DFT results

When AuInCr4S8 in F-43m, No. 216 (spins alternating (001) planes) is calculated with DFT (PBEsol), the magnetic moment is 0.00 Bohr magnetons per atom.

We ran DFT (r2SCAN) on Mo2RuCo in P3m1, No. 156 and found that its magnetic moment is 0.34 Bohr magnetons per atom.

When NaCl-type CeSb (+2% biaxial strain in the (001) plane) is calculated with TPSS, the magnetic moment is 0.43 Bohr magnetons per atom. Measurements on unstrained CeSb (field-aligned paramagnetic phase above the 1/3 plateau, Fm-3m) find a saturation moment per atom of 1 μB (single crystal, SQUID magnetometry).

We ran DFT (PBEsol) on Fe3Co4Pt in Cmmm (+1.2% uniaxial strain along [001]) and found that its magnetic moment is 1.90 Bohr magnetons per atom.

We ran DFT-LDA on monoclinic Cr3Se4 (+1.6% uniaxial strain along [010]) and found that its magnetic moment is 1.43 Bohr magnetons per atom.

We ran DFT (PBE) on TiBiFe2O6 in R3 (+1.12% shear strain between [11-20] and [0001]) (remark: not the ground state) and found that its magnetic moment is 0.90 Bohr magnetons per atom.

When Fe2Si in P-3m1, No. 164 is calculated with DFT (PBE), the magnetic moment is 0.67 Bohr magnetons per atom.

When EuGe2 in P6/mmm, No. 191 (+1% biaxial strain in the (0001) plane) is calculated with DFT-LDA, the magnetic moment is 2.28 Bohr magnetons per atom.

When Fe2InO4 in R-3m (+3% biaxial strain in the (0001) plane) is calculated with vdW-DF-C09, the magnetic moment is 1.28 Bohr magnetons per atom.

We ran DFT (PBE) on TiVO4 in Cm, No. 8 and found that its magnetic moment is 0.17 Bohr magnetons per atom.

We ran DFT-LDA on Fe7Pt in Im-3m (on the lattice of Fe7Co) (remark: doubtful) and found that its magnetic moment is 1.82 Bohr magnetons per atom.

We ran AM05 on rock-salt CrN (remark: not the ground state) and found that its magnetic moment is 0.75 Bohr magnetons per atom.

We ran DFT (PBEsol) on Fe2PtNi in P4mm, No. 99 (+3% uniaxial strain along [001], other dimensions held) and found that its magnetic moment is 1.61 Bohr magnetons per atom.

When NaLaRu2O6 in P4/mmm, No. 123 is calculated with DFT (r2SCAN), the magnetic moment is 0.00 Bohr magnetons per atom.

We ran DFT (PBEsol) on CrTa2CN2 in Imm2, No. 44 and found that its magnetic moment is 0.22 Bohr magnetons per atom.

We ran DFT-LDA on Mg2MnFeO6 in P4/mmm, No. 123 and found that its magnetic moment is 0.58 Bohr magnetons per atom.